## 2H-copper aluminum oxide (space group No. 194), at 8 GPa
HSEsol results
calculated band gap: 3.7 eV

## GaAl<sub>6</sub>N<sub>7</sub> (space group No. 160), at 20 GPa
PBE+D3 results
hole mass (harmonic mean over directions): 0.761 m_e

## Ba<sub>2</sub>ZrPbO<sub>6</sub> (space group No. 123)
PBEsol results
shear modulus (Hill average): 81.85 GPa
Young's modulus (Hill average): 205.8 GPa
elastic constant C11: 275.9 GPa
elastic constant C12: 74.26 GPa
elastic constant C13: 75.12 GPa

## rhombohedral antimony (space group No. 166), +1% biaxial strain in the (0001) plane
PBE results
volume: 32 Å³ per atom
measured: unstrained Sb (R-3m): volume 30.21 Å³/atom (299 K, diffraction)